Computed values

Q: What does r2SCAN meta-GGA give for W6PtRh (space group #123) (at 1.5 gigapascals)?
A: The near-Fermi-level density of states (DOS, window half-width ≈ 0.2 eV) is 0.837 states/eV per atom.

Q: What does PET-OMat-S (machine-learned potential) give for BaVS3 (space group #221) (at 4 gigapascals)?
A: The V/N is 20.5 Å³/atom.
As measured, BaVS3 (P63/mmc) at ambient pressure has a volume of 22.06 Å³/atom (diffraction).

Task: estimate the rev-vdW-DF2 result for D03 Fe3Si (spin-polarized, FM).
Answer: magnetization M 1.21 μB/atom
As measured, Fe3Si (D0_3 (AlFe3 type), Fm-3m) has a saturation moment per atom of 1.21 μB (6.5 K).

Q: What does DFT (PBEsol) give for Te2SeSO8 (space group #8) (under uniaxial strain of -0.5% in the [010] direction)?
A: The electron effective mass is 0.53 m₀.

Task: estimate the DFT (PBEsol) result for Sr3Ga2As4 (space group #15).
Answer: mh* (harmonic average over directions) 0.200 m₀

Task: estimate the WC result for Ca3SO6 (space group #148).
Answer: incompressibility 141 GPa

Task: estimate the PET-MAD-S 1.6+D3(BJ) (machine-learned potential) result for C2H6Mg (space group P21/c).
Answer: V/N 8.2 Å³/atom

Task: estimate the DFT (PBEsol) result for LiSb3O4Br2 (space group #38) (-1% equibiaxial strain in (100)).
Answer: electron effective mass 0.56 m₀